Calculated properties

KInS (potassium indium sulfide) (P2₁/m) | PBEsol (remark: without LO-TO splitting) | highest-frequency Γ mode without LO–TO splitting: 226 1/cm
Ir-Rh-Cd-Ga compound IrRhCdGa (F-43m) | optB86b-vdW | D(E) averaged from about 0.2 eV below to about 0.2 eV above E_F: 0.312 states/eV per atom | Fermi-surface average of v_F: 7.349 10⁵ m/s
BaCaSbF (P4/nmm), constrained to the BaCaAsF lattice | HSE06 | theoretical minimum direct band gap: 1.709 eV
Mo2IrNiCu2Al2 (P-4m2) | r2SCAN+rVV10 | D(E) averaged from about 0.2 eV below to about 0.2 eV above E_F: 0.868 states/eV per atom
Ti₅Te (titanium telluride) (C2/m), constrained to the Zr₅Te lattice | HSE06 (remark: doubtful: it relaxed to a cell whose proportions differ from the given one's by over 8%) | theoretical electronic band gap: 0.0 eV
Cs3RbTe2 (P-4m2) | PBEsol | theoretical electronic band gap: 1.8 eV
CuBi₂MnO₆ (copper bismuth manganese oxide) (C2/m) | HISS (remark: not the ground state) | theoretical electronic band gap: 2.5 eV
Pd-Ag-Zn compound Pd₂AgZn (Fm-3m), pressurized to 8 GPa | BEEF-vdW (remark: without LO-TO splitting) | highest-frequency Γ mode without LO–TO splitting: 204 1/cm
Pt2B (P63/mmc), +2.25% biaxial strain in the (0001) plane, other dimensions held | r2SCAN+SOC | theoretical electronic band gap: 0.0 eV
Sn₃TeSe₅ (R3), (0001) biaxial strain, ε = +1.5% | optPBE-vdW | lowest zone-centre optic mode frequency (negative when imaginary): 51.63 1/cm
ordered In₀.₇₅Ga₀.₂₅Se₀.₅S₀.₅ (R3m), (0001) biaxial strain, ε = -1% | rVV10 | lowest zone-centre optic mode frequency (negative when imaginary): 20.10 1/cm
Si₅C₃ (R3m), uniaxial strain ∥ [0001]: -2% | r2SCAN+D3(BJ)-ATM | V/N: 12 Å^3/atom
BeZn₃S₄ (beryllium zinc sulfide) (P-43m) | MACE-MPA-0+D3(BJ) (machine-learned potential) | Voigt–Reuss–Hill shear modulus: 38.48 GPa | Hill-averaged Young's modulus: 100.5 GPa | C11: 115.0 GPa | C12: 71.39 GPa | C44: 56.26 GPa | Poisson's ratio from the Hill-averaged bulk and shear moduli: 0.305
Pb₄HgS₅ (lead mercury sulfide) (I4) | MACE-MPA-0 (machine-learned potential) | formation energy: -0.4 eV per atom
Br (P2₁/c) | optB88-vdW | lowest zone-centre optic mode frequency (negative when imaginary): -37.80 1/cm
SrMgS₂O₈ (R-3) | PBEsol | formation energy: -2.2 eV per atom
Pd3AgCu2 (P-3m1) | EAM (force field) (remark: without LO-TO splitting) | highest-frequency Γ mode without LO–TO splitting: 234 1/cm
MgCd₂SSe₂ (P3m1) | r2SCAN | a-axis length: 3.915 Å | c: 9.612 Å | ρ_calc: 5.716 g cm⁻³ | nearest-neighbor distance averaged over all atoms: 2.744 Å
Ga2PSb (P3m1), +1% uniaxial strain along [1-100], other dimensions held | PET-OMat-S (machine-learned potential) | energy difference ΔE with respect to the unstrained lattice: 0.776 meV per atom | axial stress under uniaxial loading (tensile positive): 0.973 GPa
2H-SiC (P6₃mc), (11-20) biaxial strain, ε = +2.4% | PBEsol | lowest zone-centre optic mode frequency (negative when imaginary): 252.2 1/cm | mean high-frequency relative permittivity: 7.293 | mean long-wavelength refractive index: 2.700; vs lab value: unstrained SiC (2H, P63mc): refractive index 2.6686 (at 500 nm); unstrained SiC (P63mc): electronic permittivity 6.51 (in the basal plane, long-wavelength limit of Cauchy fit to measured indices)
antiperovskite Sc3InN (Pm-3m), -2.4% uniaxial strain along [110] | r2SCAN+SOC | theoretical electronic band gap: 0.0 eV
NaScO2 (R3m) | HSE06+BSE | binding energy of the lowest zero-momentum exciton: 1.126 eV | energy of the first bright exciton: 5.363 eV | index of refraction at 589 nm (excitons included): 2.023
Na₂In₃Cl₅ (sodium indium chloride) (C2/m) | PBEsol | mean high-frequency relative permittivity: 4.838 | mean long-wavelength refractive index: 2.200
Hg3ZnTe4 (Amm2), at 4 GPa | HSE06 | theoretical minimum direct band gap: 0.603 eV
CaTl₂O₂ (calcium thallium oxide) (R-3m) | HSEsol | theoretical minimum direct band gap: 2.302 eV
Ir-Co-Al compound IrCo₂Al₃ (Cmmm) | PET-OMat-S (machine-learned potential) | Voigt–Reuss–Hill shear modulus: 100.6 GPa | Hill-averaged Young's modulus: 256.4 GPa | Poisson's ratio from the Hill-averaged bulk and shear moduli: 0.274 | polycrystalline longitudinal elastic wave velocity v_l: 6.086 km s⁻¹ | polycrystalline transverse sound velocity: 3.395 km s⁻¹ | Debye temperature (elastic): 486.2 K
Sc-Ni-Zn compound ScNiZn₄ (P-6m2) | MACE-MPA-0 (machine-learned potential) | lowest zone-centre optic mode frequency (negative when imaginary): 33.45 1/cm
GaAlBiSb (gallium aluminum bismuth antimonide) (Cc), [001], [010] shear strain component = +4.5% | PET-OMat-S (machine-learned potential) | lowest zone-centre optic mode frequency (negative when imaginary): 42.39 1/cm
MgZn₂Sb₂ (magnesium zinc antimonide) (P-3m1) | SevenNet-l3i5 (machine-learned potential) | lowest zone-centre optic mode frequency (negative when imaginary): 38.08 1/cm
Sr₃Ti₂ZrO₉ (strontium titanium zirconium oxide) (P-3m1), (0001) biaxial strain, ε = +1.2% | r2SCAN | V/N: 13 Å^3/atom
ZnPtNi₂N (zinc platinum nickel nitride) (P4/mmm) | r2SCAN | bulk elastic modulus: 209 GPa
ScHfIr2 (I4/mmm) | PBEsol | V/N: 17 Å^3/atom